2H-gallium phosphide, +1.5% biaxial strain in the (10-10) plane | optB88-vdW | computed band gap 1.2 eV; vs measured: GaP (P63mc): band gap = 2.19 eV (nanostructure, film, 10 K, photoluminescence excitation)
orthorhombic platinum silicide, +6.75% shear strain between [010] and [100] | AM05+SOC | computed band gap 0.0 eV; vs measured: unstrained PtSi (B31, Pnma): band gap = 0 eV (a metal, no gap)
ZnAl3 [I4/mmm] | DFT-r2SCAN | computed band gap 0.0 eV
magnesium chromate [P2_1/c] | r²SCANh+SOC | computed band gap 4.0 eV
Na2ZnSnSe2S2 [C2] | N12-SX | computed band gap 2.2 eV
V4AuSiC2 [P-6m2] | HISS | computed band gap 0.0 eV
Ca2LaTaO6 [R-3], +0.8% biaxial strain in the (0001) plane | DFT-PBEsol | computed band gap 3.7 eV
NaCaAt3 [P63/mmc] | HLE17 | computed band gap 2.9 eV
Mg3SSe2 [Immm] | evGW0@PBEsol | computed band gap 3.2 eV
VRu2Mg [Fm-3m], at 10 GPa | DFT-PBEsol | computed band gap 0.0 eV
Sn2STe [Pmn2_1] | TASK | computed band gap 1.0 eV
zinc germanate [Cmmm] | WC | computed band gap 1.0 eV; vs measured: Zn2GeO4 (R-3): band gap = 4.4 eV (powder, diffuse reflectance)